DFT results

C16H12N2O8PtS4 (P-1), at 2 GPa / r²SCAN+D3(BJ) / a 7.469 angstrom / cell length b 7.805 angstrom / cell length c 8.699 angstrom / D_calc 2.601 g/cm^3 / avg. NN distance r_NN 1.214 angstrom / shortest Pt–neighbor distance in the first coordination shell 2.289 angstrom; vs experimental value: C16H12N2O8PtS4 (P-1): a = 7.701, b = 8.451, c = 8.682 Å (173 K, X-ray diffraction, on the paper's own axes)
Ag3GaTe4 (I-42m) / r2SCAN / a 6.237 angstrom / cell length c 12.67 angstrom / D_calc 6.088 g/cm^3 / avg. NN distance r_NN 2.672 angstrom
AlMn (P4/mmm), +1.5% uniaxial strain along [110] / PBEsol / a 2.752 angstrom / cell length c 3.380 angstrom / D_calc 5.317 g/cm^3 / avg. NN distance r_NN 2.565 angstrom / shortest Mn–neighbor distance in the first coordination shell 2.565 angstrom / longest Mn bond length in the first coordination shell 2.752 angstrom; vs experimental value: unstrained AlMn (P4/mmm): a = 2.773, c = 3.608 Å (powder, synchrotron X-ray diffraction); unstrained AlMn (τ (L1_0), P4/mmm): density 5.2 g/cm³
Sn2Pb3Se5 (I4/mmm), +0.5% biaxial strain in the (001) plane / r2SCAN / a 4.349 angstrom / cell length c 30.57 angstrom / D_calc 7.203 g/cm^3 / avg. NN distance r_NN 3.022 angstrom / shortest Se–neighbor distance in the first coordination shell 2.992 angstrom / longest Se bond length in the first coordination shell 3.142 angstrom
HfN (P63/mmc) / r2SCAN / a 3.133 angstrom / cell length c 5.415 angstrom / D_calc 13.89 g/cm^3 / avg. NN distance r_NN 2.259 angstrom; vs experimental value: HfN (cubic, Fm-3m): density 13.9 g/cm³
InWOBr4 (C2/m) / rev-vdW-DF2 / a 12.94 angstrom / cell length b 3.808 angstrom / cell length c 7.720 angstrom / D_calc 5.827 g/cm^3 / avg. NN distance r_NN 2.459 angstrom / β angle of the conventional unit cell 108.1 deg
Mo4W2Ta3 (P-3m1) / r2SCAN / a 4.521 angstrom / cell length c 8.313 angstrom / D_calc 14.61 g/cm^3 / avg. NN distance r_NN 2.737 angstrom
PbCu3 (Pmmn) / r2SCAN / a 4.210 angstrom / cell length b 5.490 angstrom / cell length c 5.379 angstrom / D_calc 10.63 g/cm^3 / avg. NN distance r_NN 2.571 angstrom / minimum pair distance r_min around Pb sites 2.834 angstrom
HfTe (P4/nmm) / r²SCAN+D3(BJ) / a 3.703 angstrom / cell length c 7.170 angstrom / D_calc 10.34 g/cm^3 / avg. NN distance r_NN 2.926 angstrom / shortest Hf–neighbor distance in the first coordination shell 2.926 angstrom / longest Hf bond length in the first coordination shell 3.135 angstrom
Zn2Cd3STe4 (R3m) / r2SCAN / a 4.407 angstrom / cell length c 54.60 angstrom / D_calc 5.481 g/cm^3 / avg. NN distance r_NN 2.672 angstrom
CuPt12Re3 (P4/mmm) / r2SCAN / a 3.903 angstrom / cell length c 15.65 angstrom / D_calc 20.64 g/cm^3 / avg. NN distance r_NN 2.736 angstrom / shortest Pt–neighbor distance in the first coordination shell 2.698 angstrom / longest Pt bond length in the first coordination shell 2.825 angstrom
Sc6IrCo5 (Cmmm), +4.5% uniaxial strain along [001] / PBEsol / a 4.315 angstrom / cell length b 12.94 angstrom / cell length c 6.464 angstrom / D_calc 6.965 g/cm^3 / avg. NN distance r_NN 2.675 angstrom / shortest Sc–neighbor distance in the first coordination shell 2.669 angstrom